Computed values

CuHFCl in No. 160 by PBE+D2 => calculated direct band gap 1.129 eV
layered hexagonal aluminum nitride, (10-10) facet, 17.2 Å film by PW91 => calculated direct band gap 1.932 eV [experiment: AlN (F-43m): smallest direct gap 5.93 eV (film, spectroscopic ellipsometry)]
ZrPtSi in No. 216, (1 1 0) facet, 10.7 Å film by HSE06@PBE (remark: doubtful: the step to a band edge, which was taken from another method's bands, may not hold here) => calculated direct band gap 0.484 eV
InTaS2Se2 in P21/c, (001) surface, 9.5 Å film by r²SCAN => calculated direct band gap 0.750 eV
Sc3InN4 in No. 139, (1 0 0) facet, 6.8 Å film by r²SCAN => calculated direct band gap 1.655 eV
CsCl-type rubidium iodide, (1 1 0) facet, 18.5 Å film by PBEsol+D3 => calculated direct band gap 3.308 eV [experiment: bulk RbI (rocksalt, Fm-3m): band gap 6.1 eV]
Pb3Cd2Se5 in C2/m, (010) surface, 12.0 Å film by HSEsol => calculated direct band gap 1.726 eV
quartz-type germanium dioxide, (0001) facet, 7.7 Å film by LDA => calculated direct band gap 2.429 eV [experiment: bulk GeO2 (hexagonal, quartz type, P3121): band gap 6.6 eV]
LaBC in No. 107, (1 0 0) facet, 8.0 Å film by r2SCAN+SOC => calculated direct band gap 0.801 eV
BiSb in R3m by PBE (remark: doubtful: the gap is so narrow that the bands may be crossed or inverted) => calculated direct band gap 0.373 eV
Cu2O (cuprous oxide) in No. 224 by HSE06 => calculated direct band gap 2.080 eV [experiment: band gap 2.1 eV (direct)]
Au2O3 (gold(III) oxide) in No. 43, (0 1 0) facet, 12.8 Å film by HSE06@PBE => calculated direct band gap 1.351 eV
Si in Ia-3, (001) surface, 13.3 Å film, hydrogen-capped by HSE03 => calculated direct band gap 0.478 eV [experiment: bulk Si (Ia-3): band gap 0.03 eV (far-infrared transmission)]
thenardite (sodium sulfate) in No. 70, (0 0 1) facet, 9.3 Å film by HSE06@PBE => calculated direct band gap 6.570 eV
ScAlN2, (110)-cut slab, about 8 Å thick ({100} on the underlying cubic axes), with Ga for the outermost Sc by PBE => calculated direct band gap 1.397 eV
LaCuOSe (lanthanum copper oxyselenide) in No. 129 by LAK => calculated direct band gap 1.986 eV [experiment: band gap 2.8 eV (ZrCuSiAs type)]